DFT results

Ag₂Ga₂Se₃S (space group C2) was studied in DFT-HSE06, where its calculated least direct gap equals 1.65 eV.
SrBi₂Se₄ (space group R3̄m) was studied in DFT-HSE06, where its calculated least direct gap equals 1.21 eV.
SrSn₃Te₄ (space group R3̄m) was studied in DFT-HSE06, where its calculated least direct gap equals 0.77 eV and its calculated band gap with spin-orbit coupling equals 0.58 eV.
Within DFT-HSE06, Mg₂VO₃ (space group Immm) is found to have a calculated least direct gap of 3.36 eV, a density of 4.30 g/cm³ and an energy above competing phases of 0 meV/atom.
Within DFT-HSE06, BaSrPb2O6 (space group Pmc21) is found to have a calculated least direct gap of 1.09 eV and a calculated band gap with spin-orbit coupling of 1.07 eV.
anatase TiO₂ was studied in r2SCANh, where its calculated least direct gap equals 3.74 eV, its density equals 3.91 g/cm³ and its energy above competing phases equals -156 meV/atom. In experiments on it, the smallest direct gap is 3.98 eV (anatase, experiment quoted from earlier work) and the density is 3877 kg/m³ (anatase, calculated from lattice parameters).
Al2TeO6 (space group P42/mnm) was studied in DFT-HSE06, where its calculated least direct gap equals 4.41 eV, its density equals 5.35 g/cm³ and its energy above competing phases equals -124 meV/atom.
Sc₂HfO₅ (space group Cmc2₁) was studied in DFT-HSE06, where its calculated least direct gap equals 6.58 eV and its calculated band gap with spin-orbit coupling equals 6.48 eV.
Within DFT-HSE06, Zn2TiO4 (space group P4322) is found to have a calculated least direct gap of 4.16 eV. When Zn2TiO4 (cubic inverse spinel, Fd-3m) is measured, the optical gap is 3.56 eV (direct Tauc plot, phase assigned within multiphase powder, diffuse reflectance Tauc plot).
CuMgInTe₃ (space group C222₁) was studied in DFT-HSE06, where its calculated least direct gap equals 1.52 eV, its calculated band gap with spin-orbit coupling equals 1.29 eV, its density equals 5.12 g/cm³ and its energy above competing phases equals 12 meV/atom.
CaHfO₃ (space group I4/mcm) was studied in DFT-HSE06, where its calculated least direct gap equals 5.83 eV, its calculated band gap with spin-orbit coupling equals 5.70 eV, its density equals 6.82 g/cm³ and its energy above competing phases equals 64 meV/atom.
Within DFT-HSE06, CsY₃O₅ (space group Pnma) is found to have a calculated least direct gap of 5.45 eV.